Compound & Symmetry & System & Theory & Remark & Result & expt. \\
\hline
tetragonal La$_5$RhS$_4$ & I4/m & - & r2SCAN & - & bulk modulus B$_0$ 76 GPa & - \\
NiAs-type PtBi & P6$_3$/mmc & - & r2SCAN+rVV10 & - & bulk modulus B$_0$ 125 GPa & - \\
cubic NiZnP(100) & F-43m & spin-paired calculation & r2SCAN & - & surface energy γ 1.04 J/m2 & - \\
5H-BaIrO3 & C2/m & - & r2SCAN & - & volume 13.8 Å³ per atom & BaIrO3 (Pm-3m): volume = 13.79 Å³/atom (diffraction) \\
tetragonal WZnAl$_2$ & I4/mmm & - & r2SCAN+rVV10 & - & magnetic moment per atom 0.00 μB per atom & - \\
triclinic Hg$_4$Zn$_3$BeSe$_8$ & P1 & - & r2SCAN+rVV10 & - & magnetic moment per atom 0.00 μB per atom & - \\
orthorhombic PbB$_2$O$_4$ & Ama2 & - & HSE06 & - & calculated energy band gap 5.51 eV & - \\
cubic Li$_3$CuF$_6$ & Ia-3 & - & r2SCAN+U & - & D$_{calc}$ 3.33 g cm⁻³; formation energy ΔE$_{cp}$ relative to the most competing phases 13 meV/atom & - \\
trigonal Fe$_2$Rh$_3$Al(01-12) & P-3m1 & - & r2SCAN & - & vacuum work function 4.78 eV & - \\
triclinic Na$_7$Fe$_9$O$_{18}$ & P-1 & - & r2SCAN+U+rVV10 & - & maximum magnetic moment on an individual atom 4.00 Bohr magnetons; E(lowest non-FM order) − E(FM) -20 meV per magnetic atom & - \\
rhombohedral MgTi$_3$C$_2$N$_2$ & R-3m & dilute Cu solute & r2SCAN & - & enthalpy of solution of Cu 2.97 eV; solution energy of Cu referenced to its chemical potential at saturation 3.08 eV; relaxation volume of the Cu solute 10.1 Å^3; solution enthalpy difference (at saturation minus from the element) 0.11 eV & - \\
rhombohedral Ca$_5$Cd$_3$O$_8$ & R-3m & - & HSE06 & - & calculated energy band gap 3.79 eV & - \\
cubic Zr$_3$AlO & Pm-3m & - & r2SCAN & the magnetic order is undecided & maximum magnetic moment on an individual atom 0.09 Bohr magnetons; saturation magnetic polarisation J$_s$ 0.10 T; abs(P(E$_F$)) 5 %; E(lowest non-FM order) − E(FM) 0.7 meV per magnetic atom & - \\
hexagonal NaTb$_2$Mg$_2$Nb$_3$B$_{12}$ & P-6m2 & - & r2SCAN+rVV10 & - & surface area fraction of the dominant form on the equilibrium crystal shape 62 %; Wulff shape elongation 1; 5 nm particle formation energy -0.455 eV atom⁻¹ & - \\
ilmenite TiSnO$_3$ & - & - & r2SCAN & - & volume 16.1 Å³ per atom & - \\
tetragonal Ba$_4$As$_2$Se & I-42d & - & r2SCAN & - & D$_{calc}$ 5.20 g cm⁻³; cohesive energy E$_c$ 4.02 eV atom⁻¹ & - \\
tetragonal ThSbSe & P4/nmm & - & r2SCAN & - & D$_{calc}$ 8.90 g cm⁻³; formation energy ΔE$_{cp}$ relative to the most competing phases 35 meV/atom; cohesive energy E$_c$ 5.12 eV atom⁻¹; DOS at the Fermi level 0.44 per eV per atom & - \\
tetragonal LaOs$_2$Ge$_2$ & I4/mmm & - & r2SCAN & - & D$_{calc}$ 11.69 g cm⁻³; formation energy ΔE$_{cp}$ relative to the most competing phases 17 meV/atom; cohesive energy E$_c$ 6.05 eV atom⁻¹; DOS at the Fermi level 0.48 per eV per atom & - \\
hexagonal Sc$_6$As$_5$Se(10-10) & P-6m2 & - & r2SCAN & on the As side of (10−10), N next to Sc, H to As and Sc & r2SCAN NH$_3$* dissociation barrier 1.00 eV; r²SCAN co-adsorption energy of adjacent NH$_3$ fragments -0.86 eV & - \\
rhombohedral Mg$_3$Zn$_3$PdO$_8$ & R-3m & - & r2SCAN & - & formation energy from the elements -1.94 eV atom⁻¹ & - \\
Ga2GeO5 & Pnnm & - & r2SCAN & - & calculated energy band gap 3.29 eV & - \\
Pt4Ge8P & P4mm & - & r2SCAN & - & formation energy from the elements -0.13 eV atom⁻¹ & - \\
orthorhombic CdSiN$_2$ & Pna2$_1$ & B-on-Si substitution & derived from HSE06, and from the study of a defect (r2SCAN, against HSE06's band edges) & - & distance from the dopant's acceptor transition level to the nearer of the VBM and CBM 0.85 eV & - \\
AlTiN2 & R-3m & - & r2SCAN & - & volume 8.9 Å³ per atom & - \\
ErPt2 & Fd-3m & - & r2SCAN & 4f levels left out & calculated energy band gap 0.00 eV & - \\
Nb3V7O20 & Cm & - & r2SCAN & - & formation energy from the elements -2.76 eV atom⁻¹ & - \\
Li3CaLuSiN4 & P21/m & - & r2SCAN & - & bulk modulus B$_0$ 118 GPa & - \\
monoclinic Hg$_2$Cd$_3$O$_4$(OH)Cl & C2/m & - & HSE06 & - & calculated energy band gap 2.00 eV & - \\
trigonal Hf$_4$H & P3m1 & - & r2SCAN & - & maximum magnetic moment on an individual atom 0.04 Bohr magnetons; saturation magnetic polarisation J$_s$ 0.05 T; abs(P(E$_F$)) 7 % & - \\
αII-VO(PO$_4$) & - & - & r2SCAN & - & D$_{calc}$ 3.37 g cm⁻³; formation energy ΔE$_{cp}$ relative to the most competing phases -73 meV/atom; cohesive energy E$_c$ 5.61 eV atom⁻¹ & - \\
trigonal BaPaTaO$_6$ & P312 & - & r2SCAN & - & calculated energy band gap 3.86 eV & - \\
monoclinic Ca$_2$MgScAlSiS$_8$ & P2$_1$/m & - & r2SCAN & - & shear modulus 24 GPa; modulus of elasticity 63 GPa & - \\